rhombohedral KYS2 in R-3m, at 2 GPa / RPBE / theoretical smallest direct gap: 3.126 eV
alpha-CsCl in Pm-3m, +0.75% biaxial strain in the (111) plane / GW (G0W0 from PBE) / theoretical smallest direct gap: 7.871 eV [experiment: unstrained CsCl (Pm-3m): band gap = 8.1 eV]
triclinic SbTiNbO6 in P-1 / PBEsol0 / theoretical smallest direct gap: 4.044 eV
monoclinic ordered In0.5Al0.5N in Cm, -1.5% uniaxial strain along [100] / LDA / theoretical smallest direct gap: 1.328 eV [experiment: In0.5Al0.5N (alloy, wurtzite, P63mc): optical gap = 2.56 eV (film, sputtered on sapphire, degenerate n-type 10^20-10^21 cm-3, Burstein-Moss shifted)]
orthorhombic ordered Ge0.5Sn0.5O2 in Pmmm / HSE06 / theoretical smallest direct gap: 2.546 eV
monoclinic ZrSnS4 in P2/m / r2SCAN+rVV10 / theoretical smallest direct gap: 0.966 eV
cubic calcium titanium trioxide in Pm-3m, on the lattice of SrTiO3 / GW (G0W0 from PBE) / theoretical smallest direct gap: 3.774 eV [experiment: unstrained CaTiO3 (orthorhombic perovskite, Pnma): smallest direct gap = 3.5 eV (Gamma-Gamma, approximate)]
orthorhombic AlBN2 in Cmm2 / HSE06 / theoretical smallest direct gap: 3.635 eV
hexagonal SnZnTe2 in P-6m2 / rev-vdW-DF2 / theoretical smallest direct gap: 0.652 eV
trigonal ordered CuIn0.5Ga0.5O2 in P-3m1, at 3 GPa / HSEsol / theoretical smallest direct gap: 3.040 eV
monoclinic NbCl2Br2 in Cm, at 3 GPa / HSE06@PBE / theoretical smallest direct gap: 1.730 eV
cristobalite-type BAsO4 in I-4, +3% biaxial strain in the (001) plane / GW (G0W0 from PBE) / theoretical smallest direct gap: 7.527 eV
orthorhombic ordered Hg0.25Zn0.75Se0.5Te0.5 in Pmm2, +1% biaxial strain in the (001) plane / HSE06@PBE / theoretical smallest direct gap: 1.105 eV
rhombohedral ordered KTa0.5Nb0.5O3 in R3m / GW (G0W0 from PBE) / theoretical smallest direct gap: 3.505 eV
zinc metagermanate ilmenite, at 4.5 GPa / HSE06 / theoretical smallest direct gap: 4.658 eV
tetragonal ordered Mg0.5Cd0.25Zn0.25O in P4/mmm, +1% biaxial strain in the (110) plane / HSE06@PBE / theoretical smallest direct gap: 3.721 eV
GeBiSb3Te7 in P3m1, -1.6% uniaxial strain along [1-100] / rev-vdW-DF2 / theoretical smallest direct gap: 0.154 eV
AlB2N3 in Cmc21, +3.6% shear strain between [010] and [001] / r2SCAN / theoretical smallest direct gap: 4.866 eV
orthorhombic silicon(IV) oxide in Fddd, +1% biaxial strain in the (001) plane / r2SCAN / theoretical smallest direct gap: 6.267 eV [experiment: unstrained SiO2 (P42/mnm): optical gap = 8.75 eV (single crystal, 290 K, optical absorption threshold)]
monoclinic Ga5AlN6 in Cm, +0.8% biaxial strain in the (010) plane / HSE06@PBE / theoretical smallest direct gap: 3.229 eV
orthorhombic Mg3Hf2O7 in Cmc21, +4.5% biaxial strain in the (001) plane / PBE0@PBE / theoretical smallest direct gap: 6.091 eV
rhombohedral ZnAlPS in R3m, on the lattice of ZnGaPS / PBEsol / theoretical smallest direct gap: 1.974 eV
monoclinic ordered YSc0.5In1.5N3 in C2, +1.6% uniaxial strain along [001] / HSEsol / theoretical smallest direct gap: 2.248 eV
cubic BaBrI in F-43m / HSE06@PBE / theoretical smallest direct gap: 5.115 eV [experiment: BaBrI (Pnma): optical gap = 5.35 eV (exciton peak in VUV luminescence excitation spectrum)]